KRbNaHoF6 (space group P4/nmm, no. 129)
functional: DFT-PBEsol
V/N: 17.7 A^3/atom

ordered Fe3Ga0.5Al0.5 (space group P4/mmm, no. 123)
functional: AM05
V/N: 11.6 A^3/atom

Li2BaSiO4 (space group I-42m), +2% biaxial strain in the (100) plane, other dimensions held
functional: G0W0+BSE
reflectance R at λ = 589 nm: 7.936 %
refractive index at 589 nm: 1.784

ordered TiAuAl0.5In0.5 (space group P-4m2, no. 115)
functional: DFT (LDA)
calculated bandgap energy: 0.60 eV

alpha-WB (space group I41/amd)
functional: DFT-r2SCAN
V/N: 10.4 A^3/atom
experiment: volume = 10.27 Å³/atom (diffraction)

AgBiSiSe4 (space group P1, no. 1)
functional: DFT-PBEsol
V/N: 26.6 A^3/atom

SrNiZnSi (space group R3m, no. 160)
functional: DFT-PBEsol
formation enthalpy: -0.40 eV per atom

Pb4GeS5 (space group I4), -0.8% biaxial strain in the (001) plane
functional: DFT-r2SCAN
V/N: 25.3 A^3/atom

ordered Hg0.2Zn0.8S0.4Te0.6 (space group R3m, no. 160), (0001) biaxial strain, ε = -1%
functional: DFT-PBEsol
V/N: 25.2 A^3/atom

Ca2Co3Cd (space group R-3m)
functional: r2SCAN+rVV10
longitudinal wave speed cL in a polycrystal: 4.465 km s⁻¹
transverse elastic wave velocity in the polycrystal: 2.357 km s⁻¹
ΘD (elastic): 301.0 K

Mg2AuAlTe4 (space group I-42m), on the lattice of Mg2AgAlTe4
functional: MACE-MPA-0 (machine-learned potential)
polycrystalline shear modulus in the Voigt-Reuss-Hill approximation: 11.94 GPa
isotropic Young's modulus in the Voigt–Reuss–Hill (VRH) scheme: 32.50 GPa
elastic tensor component C11: 49.43 GPa
elastic tensor component C12: 31.62 GPa
elastic tensor component C13: 34.98 GPa
elastic tensor component C33: 49.42 GPa

Pd5AuSn4 (space group Immm, no. 71)
functional: DFT-r2SCAN
electronic density of states near the Fermi level (within about 0.2 eV): 0.359 states/eV per atom